Computed values

Compound, Symmetry, System, experiment, Method, Remark, IP [eV]
ScBiSb2Te6, -, "neutral Te vacancy (site 2 of 6) in a sheet, 20-atom cell", -, HSE06, doubtful, 5.09
ZrTiN2Cl2, "P2/m, No. 10", "free-standing 2D crystal, N = 2 layers", -, HSEsol, -, 7.32
rutile titania (001), "P42/mnm, No. 136", 7.3 Å thick, "ionisation energy 7.36 eV (single crystal, (001) face, photoelectron spectroscopy)", LDA, -, 5.97
K2S3, Cmc21, "(100) surface, 10.7 Å film", -, PBEsol, -, 4.75
t-tellurium (0001), -, 6.0 Å thick, Te (P3121): ionisation energy 4.9 eV (sum of gap and electron affinity), HSE06, -, 5.67
Ba2Sn (010), "Pnma, No. 62", 11.4 Å thick, -, PBE, -, 2.44
MgNiF4 (100), "Cmmm, No. 65", 6.6 Å thick, -, PBE, -, 7.48
rhombohedral LAO (11-20), -, 5.4 Å thick, -, PBE+D3, -, 5.76
Na3AsS4, P-421c, "(001) surface, 10.8 Å film", -, HSE06@PBE, -, 6.72
Sb2S3 (antimony sulfide), -, free-standing 2D crystal, -, r²SCAN, -, 5.65
Mg2Si, Fm-3m, "(111) surface, 7.3 Å film", -, PBEsol, -, 3.45
HfZrSe4 (100), "I-4m2, No. 119", 5.3 Å thick, -, PBEsol, -, 5.84